{"formula": "(0001)-oriented Cu4KSn2 surface", "sg": "R-3m", "xc": "r2SCAN meta-GGA", "surface energy γ [J m-2]": 0.4}
{"formula": "Pt(111) surface at a temperature of 170 °C and a pressure of 1000 Pa", "xc": "Our DFT code (PBE)", "minimum site-exchange energy with the second layer [eV]": 0.00, "E_a(O + H) [eV]": 1.06, "OH + H activation energy (E_a) [eV]": 0.24, "log10 t_clean (t_clean in seconds)": -1.13}
{"formula": "BaCu5S4", "sg": "Cm", "xc": "PET-MAD, harmonic (on a structure that the potential relaxed and DFT didn't)", "lowest zone-center optical phonon frequency (MLIP, imaginary shown as negative) [cm^-1]": 69, "highest Γ-point phonon frequency without LO-TO splitting (machine-learning potential) [cm^-1]": 327, "minimum phonon frequency over cell-doubling q-points with a machine-learned interatomic potential (negative values denote imaginary frequencies) [cm^-1]": 42, "MLIP minimum phonon frequency ω_min (negative if imaginary, otherwise 0) [cm^-1]": 0, "highest phonon frequency from a machine-learned interatomic potential [cm^-1]": 337, "average phonon frequency from a machine-learning interatomic potential [cm^-1]": 168}
{"formula": "CsErS2", "sg": "R-3m", "xc": "r²SCAN+rVV10", "formation energy from the elements [eV per atom]": -2.2}
{"formula": "SiC (polytype 4H, dopant Al, dopant concentration 10^17.9/cm³, growth temp. 1400 °C, anion share 1)", "xc": "HSE06 defect energies in mass action", "log10 of the hole concentration in cm⁻³": 16.98, "supersaturation expressed as a chemical potential difference [eV]": -0.745}
{"formula": "tantalum borate (TaBO4)", "sg": "I41/amd", "xc": "r2SCAN meta-GGA", "average volume per atom [Å3/atom]": 9, "observed": "volume = 8.82 Å³/atom (diffraction)"}
{"formula": "La3Si5/Si interface with 3/3 ML Sn in plane 1 and a doping concentration of 3 × 10²⁰ cm⁻³", "xc": "VASP (PBE)", "depth of the Fermi level E_F inside the slab's energy bands [eV]": 0.00, "log10 of the n-type specific contact resistivity [Ω cm²]": -9.32, "base-10 logarithm of the contact resistivity to p-type material [Ω cm²]": -8.57}
{"formula": "GaN: the GaN(10−10) surface with 1 B and 2 O added, and 1 N removed, structure 12f1bf", "xc": "Our DFT code (PBEsol)", "E − E_initial [eV]": -0.56}